Computed values

formula  symmetry  case  expt.  theory  remark  top zone-centre optical mode [cm^-1]
L12 Pt₃Sn  Pm3̄m  at 2.5 GPa  -  PBE  without LO-TO splitting  170
KSnF3  Pm-3m  -  -  PBEsol  without LO-TO splitting  137
Ag₂S₄SrZr  Cmm2  -  -  PBE  without LO-TO splitting  341
CIn₂O  P3m1  -  -  SevenNet-0 (machine-learned potential)  without LO-TO splitting  568
Pd2PtNiSi4  Pm  -  -  SevenNet-0 (machine-learned potential)  without LO-TO splitting  341
In2GaAs2Sb  P-3m1  -0.8% biaxial strain in the (0001) plane  -  MACE-MPA-0 (machine-learned potential)  without LO-TO splitting  127
C₂MoTi  P6̄m2  -  -  PET-OMat-S (machine-learned potential)  without LO-TO splitting  641
CdHg₂Te₃  C222  -  -  MACE-MPA-0 (machine-learned potential)  without LO-TO splitting  134
MoSSe  P6̄m2  +6.75% shear strain between [11-20] and [1-100]  MoSSe (Janus 2H-type monolayer, P3m1): highest zone-centre phonon 441 cm⁻¹ (monolayer, 298 K, Raman)  r²SCAN+rVV10  without LO-TO splitting  459
Lu₂S₄Zn  Fd3̄m  -  -  PET-OMAD-S (machine-learned potential)  without LO-TO splitting  349
BaCa₂OPb  P4/mmm  -  -  PBEsol  without LO-TO splitting  302
rocksalt sodium fluoride  Fm3̄m  -2% uniaxial strain along [110]  unstrained NaF (Fm-3m): highest zone-centre phonon 250.5 cm⁻¹  PBE  without LO-TO splitting  241
BN  F-43m  +2% biaxial strain in the (001) plane, other dimensions held  unstrained BN (zinc blende (cubic), F-43m): highest zone-centre phonon 1056 cm⁻¹ (Raman scattering)  PBE+D4  without LO-TO splitting  1005
ordered ZnS₀.₅Se₀.₅  P6₃mc  -  -  Stillinger-Weber (force field)  without LO-TO splitting  446
GaInN₃Sc  P3m1  -  -  PBE  without LO-TO splitting  643
ordered InAs₀.₅Sb₀.₅  P4̄m2  at 4.5 GPa  -  RPBE  without LO-TO splitting  209
CdHgS₄Zn₂  P3m1  +2.4% biaxial strain in the (0001) plane, other dimensions held  -  PBEsol  without LO-TO splitting  315
SSeSn  P6₃mc  +1.5% biaxial strain in the (0001) plane, other dimensions held  -  PBE+D3(BJ)  without LO-TO splitting  308
Ba₃O₉Pb₂Zr  P4/mmm  -  -  MACE-MPA-0 (machine-learned potential)  without LO-TO splitting  638
trigonal tellurium  P3₁21  -  highest zone-centre phonon 142 cm⁻¹ (crystalline tellurium, Raman scattering)  PBEsol+D3  without LO-TO splitting  127
CuNiRu  P3m1  -  -  PET-OMat-S (machine-learned potential)  without LO-TO splitting  260
Ge₂Ir₂Tl  P3̄m1  -  -  PBEsol  without LO-TO splitting  281
SSeZr  -  two-dimensional structure, +3% biaxial strain in its plane  -  PBEsol  without LO-TO splitting  299
Au₃Cd  Pm3̄m  at 12 GPa  -  PBE  without LO-TO splitting  165